formula; space group; case; method; remark; result; expt.
rhombohedral Co3Ru2Si10; R-3m, rhombohedral; P = 2.5 GPa; DFT (r2SCAN); -; "lattice constant a 3.745 Å; lattice parameter c 49.11 Å; volumetric mass density 5.510 g/cm3; average distance from each atom to its closest neighbor 2.316 Å; shortest Co–X distance (X in the first shell) 2.236 Å; longest Co bond length in the first coordination shell 2.310 Å"; -
monoclinic AgCoLa2; P21/m, monoclinic; uniaxial [010] strain of +1.5%; DFT (r2SCAN); -; "lattice constant a 5.815 Å; unit-cell edge length b 4.614 Å; lattice parameter c 8.073 Å; volumetric mass density 7.264 g/cm3; average distance from each atom to its closest neighbor 2.715 Å; shortest La–X distance (X in the first shell) 2.552 Å"; -
Ti3ZrS3Se5; Cm; at 4 GPa; r2SCAN+D3(BJ); -; "lattice constant a 23.40 Å; unit-cell edge length b 3.496 Å; lattice parameter c 6.050 Å; volumetric mass density 5.040 g/cm3; average distance from each atom to its closest neighbor 2.469 Å; shortest S–X distance (X in the first shell) 2.402 Å"; -
FeCoPt4Ni4; P4mm; -; DFT (r2SCAN); -; "lattice constant a 2.700 Å; lattice parameter c 17.59 Å; volumetric mass density 14.63 g/cm3; average distance from each atom to its closest neighbor 2.572 Å"; -
monoclinic ordered InSe0.5S0.5; P2/m, monoclinic; -; DFT (PBEsol); -; "lattice constant a 4.410 Å; unit-cell edge length b 4.028 Å; lattice parameter c 10.87 Å; volumetric mass density 5.859 g/cm3; average distance from each atom to its closest neighbor 2.566 Å; β (conventional cell) 90.68 degrees"; -
trigonal CrTaTi4C4; P3m1, trigonal; -; DFT (PBEsol); -; "lattice constant a 3.037 Å; lattice parameter c 14.63 Å; volumetric mass density 6.712 g/cm3; average distance from each atom to its closest neighbor 2.067 Å"; -
trigonal Mo2TiSi3C6; P3m1, trigonal; -; DFT (r2SCAN); -; "lattice constant a 3.153 Å; lattice parameter c 16.12 Å; volumetric mass density 4.740 g/cm3; average distance from each atom to its closest neighbor 1.934 Å"; -
orthorhombic AuCs3Ge4; Pmmn, orthorhombic; -; DFT (r2SCAN); -; "lattice constant a 7.262 Å; unit-cell edge length b 13.15 Å; lattice parameter c 6.158 Å; volumetric mass density 5.006 g/cm3; average distance from each atom to its closest neighbor 2.968 Å; shortest Ge–X distance (X in the first shell) 2.546 Å"; a = 7.179, b = 12.993, c = 6.122 Å (on the paper's own axes)
Heusler PbPd2Dy; -; -; DFT (PBEsol); -; "lattice constant a 6.782 Å; volumetric mass density 12.40 g/cm3; average distance from each atom to its closest neighbor 2.937 Å"; a = 6.76 Å (powder X-ray diffraction)
orthorhombic Al2Cu5ZnCa4; Amm2, orthorhombic; -; DFT (r2SCAN); -; "lattice constant a 8.521 Å; unit-cell edge length b 5.474 Å; lattice parameter c 9.428 Å; volumetric mass density 4.512 g/cm3; average distance from each atom to its closest neighbor 2.774 Å"; -
monoclinic ZrYBa2O6; C2/m, monoclinic; P = 15 GPa; DFT (r2SCAN); -; "lattice constant a 10.17 Å; unit-cell edge length b 5.834 Å; lattice parameter c 5.966 Å; volumetric mass density 6.357 g/cm3; average distance from each atom to its closest neighbor 2.167 Å; shortest Zr–X distance (X in the first shell) 2.050 Å"; -
hexagonal AlCo5; P-62m, hexagonal; P = 8 GPa; DFT (PBEsol); -; "lattice constant a 4.245 Å; lattice parameter c 3.975 Å; volumetric mass density 8.609 g/cm3; average distance from each atom to its closest neighbor 2.433 Å; shortest Al–X distance (X in the first shell) 2.451 Å; longest Al bond length in the first coordination shell 2.456 Å"; -
trigonal InLi6Ba2; P-3m1, trigonal; uniaxial [0001] strain of +1.5%; DFT (r2SCAN); -; "lattice constant a 6.428 Å; lattice parameter c 7.424 Å; volumetric mass density 2.695 g/cm3; longest Li bond length in the first coordination shell 3.949 Å"; -
monoclinic Sn3Ni3Au; Cm, monoclinic; -; DFT (r2SCAN); -; "lattice constant a 12.05 Å; unit-cell edge length b 4.026 Å; lattice parameter c 5.244 Å; volumetric mass density 10.03 g/cm3; average distance from each atom to its closest neighbor 2.570 Å; β (conventional cell) 108.4 degrees"; -
HfWN2; P-6; -; DFT (r2SCAN); -; "lattice constant a 5.231 Å; lattice parameter c 5.827 Å; volumetric mass density 14.08 g/cm3; average distance from each atom to its closest neighbor 2.091 Å; shortest Hf–X distance (X in the first shell) 2.100 Å; longest Hf bond length in the first coordination shell 2.212 Å"; -
trigonal Cu5AgRu2; P3m1, trigonal; uniaxial [0001] strain of +1.5%; DFT (r2SCAN); -; "lattice constant a 2.622 Å; lattice parameter c 17.55 Å; volumetric mass density 9.974 g/cm3; average distance from each atom to its closest neighbor 2.578 Å; shortest Ru–X distance (X in the first shell) 2.622 Å; longest Ru bond length in the first coordination shell 2.947 Å"; -
In8Al2P8BiSb; Pm; +1% biaxial strain in the (010) plane; DFT (r2SCAN); -; "lattice constant a 7.383 Å; unit-cell edge length b 4.209 Å; lattice parameter c 17.53 Å; volumetric mass density 4.774 g/cm3; average distance from each atom to its closest neighbor 2.540 Å; shortest Bi–X distance (X in the first shell) 2.670 Å"; -
AgAuS2; C2/m; +0.75% biaxial strain in the (010) plane; r2SCAN+D3(BJ); -; "lattice constant a 7.597 Å; unit-cell edge length b 3.507 Å; lattice parameter c 6.623 Å; volumetric mass density 7.571 g/cm3; average distance from each atom to its closest neighbor 2.389 Å; shortest Au–X distance (X in the first shell) 2.373 Å"; -
orthorhombic Ti3HfC2N2; Pmmm, orthorhombic; biaxially strained by -0.5% in the (001) plane; DFT (r2SCAN); -; "lattice constant a 3.084 Å; unit-cell edge length b 4.320 Å; lattice parameter c 6.230 Å; volumetric mass density 7.485 g/cm3; average distance from each atom to its closest neighbor 2.149 Å; shortest C–X distance (X in the first shell) 2.152 Å"; -
Cu2CdSiS4; Pmn21; -; hybrid DFT (HSE06); -; "lattice constant a 7.640 Å; unit-cell edge length b 6.501 Å; lattice parameter c 6.267 Å; volumetric mass density 4.223 g/cm3; average distance from each atom to its closest neighbor 2.232 Å; shortest S–X distance (X in the first shell) 2.135 Å"; a = 7.609, b = 6.481, c = 6.249 Å (single crystal, 296 K, single-crystal XRD, on the paper's own axes), density = 4.2621 g/cm³ (low-temperature, orthorhombic, X-ray density)
monoclinic hafnium triselenide; P21/m, monoclinic; uniaxial [100] strain of +1%; HSE06+D3; -; "lattice constant a 5.421 Å; unit-cell edge length b 3.705 Å; lattice parameter c 9.593 Å; volumetric mass density 7.219 g/cm3; average distance from each atom to its closest neighbor 2.518 Å; shortest Se–X distance (X in the first shell) 2.343 Å"; HfSe3 (P21/m): a = 5.379 Å (295 K, powder X-ray diffraction, on the paper's own axes)
rhombohedral TaHfC2; R-3m, rhombohedral; biaxially strained by -1% in the (10-10) plane; DFT (r2SCAN); -; "lattice constant a 3.214 Å; lattice parameter c 15.62 Å; volumetric mass density 13.79 g/cm3; average distance from each atom to its closest neighbor 2.242 Å; shortest Hf–X distance (X in the first shell) 2.282 Å; longest Hf bond length in the first coordination shell 2.296 Å"; unstrained Ta0.5Hf0.5C (alloy, rock salt, Fm-3m): density = 13.6 g/cm³ (X-ray diffraction)
monoclinic PbGe3O8; C2/m, monoclinic; uniaxial [010] strain of -1.6%; DFT (r2SCAN); -; "lattice constant a 9.043 Å; unit-cell edge length b 5.950 Å; lattice parameter c 4.622 Å; volumetric mass density 7.387 g/cm3; average distance from each atom to its closest neighbor 1.902 Å; shortest Pb–X distance (X in the first shell) 2.101 Å"; -
hexagonal V5Ge3; P63/mcm, hexagonal; uniaxial [1-100] strain of +2%; DFT (r2SCAN); doubtful; "lattice constant a 7.358 Å; lattice parameter c 4.939 Å; volumetric mass density 6.876 g/cm3; average distance from each atom to its closest neighbor 2.481 Å; shortest Ge–X distance (X in the first shell) 2.477 Å; longest Ge bond length in the first coordination shell 2.972 Å"; unstrained V5Ge3 (D8_8 type, P63/mcm): a = 7.262, c = 4.953 Å (hot-pressed specimen with 38 at-% Ge, X-ray diffraction)
rhombohedral AlScY2O6; R-3, rhombohedral; uniaxial [0001] strain of +0.8%; DFT (PBEsol); -; "lattice constant a 5.461 Å; lattice parameter c 13.14 Å; volumetric mass density 5.073 g/cm3; average distance from each atom to its closest neighbor 1.987 Å; shortest Sc–X distance (X in the first shell) 2.077 Å; longest Sc bond length in the first coordination shell 2.077 Å"; -
trigonal V3Se4Te2; P3m1, trigonal; non-spin-polarized; rev-vdW-DF2; -; "lattice constant a 3.379 Å; lattice parameter c 19.94 Å; volumetric mass density 6.097 g/cm3; average distance from each atom to its closest neighbor 2.557 Å"; -
tetragonal PdMn3Ti4; P4/mmm, tetragonal; uniaxial [110] strain of +1.6%; DFT (r2SCAN); doubtful; "lattice constant a 4.335 Å; lattice parameter c 6.047 Å; volumetric mass density 6.763 g/cm3; average distance from each atom to its closest neighbor 2.619 Å; shortest Mn–X distance (X in the first shell) 2.595 Å; longest Mn bond length in the first coordination shell 2.692 Å"; -
rhombohedral ZnAg2La4Mg; R-3m, rhombohedral; uniaxial [0001] strain of +0.5%; DFT (r2SCAN); -; "lattice constant a 5.432 Å; lattice parameter c 26.66 Å; volumetric mass density 6.294 g/cm3; average distance from each atom to its closest neighbor 3.209 Å; shortest Mg–X distance (X in the first shell) 3.403 Å; longest Mg bond length in the first coordination shell 3.675 Å"; -
Ca2PtRhSi2; P21/m; +1.5% biaxial strain in the (001) plane; DFT (r2SCAN); -; "lattice constant a 7.359 Å; unit-cell edge length b 4.108 Å; lattice parameter c 8.023 Å; volumetric mass density 5.947 g/cm3; average distance from each atom to its closest neighbor 2.630 Å; shortest Pt–X distance (X in the first shell) 2.459 Å"; -
rhombohedral Rh3Li2NaS6; R-3, rhombohedral; uniaxial [0001] strain of +0.8%; hybrid DFT (HSE06); -; "lattice constant a 6.150 Å; lattice parameter c 18.12 Å; volumetric mass density 4.514 g/cm3; average distance from each atom to its closest neighbor 2.458 Å; shortest S–X distance (X in the first shell) 2.367 Å; longest S bond length in the first coordination shell 2.762 Å"; -
SiGe5O12; Cm; -; DFT (r2SCAN); -; "lattice constant a 12.23 Å; unit-cell edge length b 9.414 Å; lattice parameter c 4.873 Å; volumetric mass density 3.758 g/cm3; average distance from each atom to its closest neighbor 1.700 Å; β (conventional cell) 113.2 degrees"; -
orthorhombic Cu3Mo4; Fmmm, orthorhombic; uniaxial [001] strain of +3.6%; DFT (r2SCAN); -; "lattice constant a 3.275 Å; unit-cell edge length b 3.948 Å; lattice parameter c 30.51 Å; volumetric mass density 9.672 g/cm3; average distance from each atom to its closest neighbor 2.565 Å; shortest Mo–X distance (X in the first shell) 2.565 Å"; -